Simulation summary

crystal  space group  system  theory  remark  result  measured
scheelite-type CrTbO4  -  -  r²SCAN+U  -  volume 11.8 Å³/atom  CrTbO4 (I41/amd): volume = 13.44 Å³/atom (diffraction)
Ni2FeO4  Fd-3m  -  r2SCAN meta-GGA  -  volume 9.8 Å³/atom  -
AgCu2TaS4  P-42m  -  r²SCANh  -  net magnetic moment 0.00 μB/atom  -
NbMnCl6  R-3, rhombohedral  -  r²SCAN+U  -  density 3.14 g/cm³; energy above competing phases 71 meV/atom  -
B2 CoTi  -  -  r2SCAN meta-GGA  -  volume 13.3 Å³/atom  -
BaVS3  Cmc21  (021) surface  r2SCAN meta-GGA  -  surface energy 0.64 J/m2  -
AlInAg2O4  P-3m1, trigonal  temperature: 300, carriers: electrons, doping: 19  r2SCAN meta-GGA  -  mobility of electrons at 300 K by AMSET along the second-best axis 136 cm²/(V s); share of polar phonons in the pure crystal's scattering of electrons at 300 K 88 %; rate at which polar phonons scatter electrons in the pure crystal at 300 K 24.0 per ps; mobility with 10¹⁹ electrons per cm³ at 300 K by AMSET 94 cm²/(V s); conductivity with 10¹⁹ electrons per cm³ at 300 K by AMSET 150 S/cm; peak power factor with electrons at 300 K by AMSET along the best axis 5.9 μW/(cm K²)  -
CrNa2F4  P2_1/c, monoclinic  -  HSE06 hybrid DFT  -  formation energy -2.83 eV/atom  -
Sr2P2S6  P2_1/c, monoclinic  -  r²SCAN-L  -  mean shielding of ³¹P 185 ppm; spread of ³¹P's shielding between its sites 0 ppm  -
Co4GaGe3  R3  -  r2SCAN meta-GGA  -  volume 12.2 Å³/atom  -
δ-Ce11O20(20-1) surface  -  -  r2SCAN meta-GGA  -  work function 3.70 eV  -
Ca3PN  Pm-3m, cubic  -  r²SCAN's bands fitted to HSE06's (with spin-orbit coupling)  -  band gap of the bands used, in HSE06 with spin-orbit coupling 1.60 eV  -
Cu2GeTe2Se  Cmc2_1, orthorhombic  -  r2SCAN meta-GGA  without scattering by electrons  lattice thermal conductivity along a at 300 K by the Boltzmann equation in r2SCAN 5.36 W/(m K); lattice thermal conductivity along b at 300 K by the Boltzmann equation in r2SCAN 4.69 W/(m K); lattice thermal conductivity along c at 300 K by the Boltzmann equation in r2SCAN 4.46 W/(m K); mean lattice thermal conductivity with one isotope of each element at 300 K by the Boltzmann equation in r2SCAN 4.91 W/(m K); lattice thermal conductivity in its best direction at 300 K by the Boltzmann equation in r2SCAN 5.36 W/(m K)  -
In5AuBa2  Cmcm, orthorhombic  -  linear response in r²SCAN  -  electron-phonon coupling λ 0.43  -
MnZrO3  R3c  -  r²SCAN+U, with HSE06's ε∞  -  static dielectric constant 23.3  -
HgAs2O6  P-31m, trigonal  -  a thermal average over PBEsol's bands (fitted to HSE06's)  -  electrons' conductivity mass on HSE06's bands 0.248 mₑ  -
Sc3Te2Se2  C2/m, monoclinic  -  r2SCAN meta-GGA  -  volume 26.1 Å³/atom  -
ZnLuKTe3  Cmcm, orthorhombic  -  r²SCAN's bands fitted to HSE06's (with spin-orbit coupling)  -  band gap of the bands used, in HSE06 with spin-orbit coupling 1.80 eV  -
UZnBa2O6  Fm-3m, cubic  -  r²SCAN+U  -  volume 14.8 Å³/atom  -
Mg2Zr3O8  P63mc  -  r²SCANh  -  computed band gap 5.55 eV  -
Li3CuS2  Ibam  -  rev-vdW-DF2  -  volume 16.0 Å³/atom  -
ZnHf2C  Cmcm, orthorhombic  -  r2SCAN meta-GGA  -  density 11.53 g/cm³; energy above competing phases 16 meV/atom; cohesive energy 6.14 eV/atom; states at Fermi level 0.36 per eV per atom  -
Mg2GeSiN4  I-4, tetragonal  -  G0W0 with spin-orbit coupling  -  computed band gap 5.40 eV  -
NaLi3N4H8  I-4, tetragonal  -  the Bethe-Salpeter equation for an X-ray absorption spectrum (on r²SCAN's bands)  -  cross-section at the first peak of the N K edge by the Bethe-Salpeter equation 1.35 Mb  -
In2PbTe2Se2  Cccm, orthorhombic  -  HSE06 hybrid DFT  -  computed least direct gap 1.87 eV  -
NiNbAs2  Pnma, orthorhombic  -  r²SCAN, with independent particles  -  film's extinction coefficient k at 193 nm 2.58; film's refractive index n at 193 nm 1.66; thickness for an optical density of 3 at 193 nm 41 nm  -
alpha-cristobalite GeO2  P4_12_12, tetragonal  -  HSE06 with spin-orbit coupling  -  computed band gap 5.45 eV  GeO2 (rutile, P42/mnm): band gap = 4.68 eV
MoNb5  P4/mmm, tetragonal  -  r²SCAN+rVV10  -  formation energy -0.04 eV/atom  -
double perovskite WNiCa2O6  -  -  r²SCAN+U  -  free path beyond which half of the heat is carried at 300 K by the Boltzmann equation in r2SCAN+U 32.8 nm; share of the heat-carrying phonons' scattering that is by four-phonon collisions at 300 K by the Boltzmann equation in r2SCAN+U 6.4 %  -
Be2MgTe3  Cmc2_1, orthorhombic  temperature: 300  Boltzmann equation in the hybrid HSE06  -  mean lattice thermal conductivity at 300 K by the Boltzmann equation in HSE06 17.48 W/(m K); lattice thermal conductivity in HSE06 at 300 K in the worst direction 15.93 W/(m K); ratio of the lattice thermal conductivity in HSE06 at 300 K in the best direction to that in the worst 1.19; mean width of the phonons, as a share of their frequency, in HSE06 at 300 K 0.4 %; share of the lattice thermal conductivity that is tunnelling between modes at 300 K by the Boltzmann equation in HSE06 0.44 %  -
Al2Nb  Pnma, orthorhombic  -  r2SCAN meta-GGA  -  bulk modulus 139 GPa  -
In4Ni4Sr3(321) surface  I-43m, cubic  ISPIN = 1  DFT (PBEsol)  -  surface energy 0.98 J/m2  -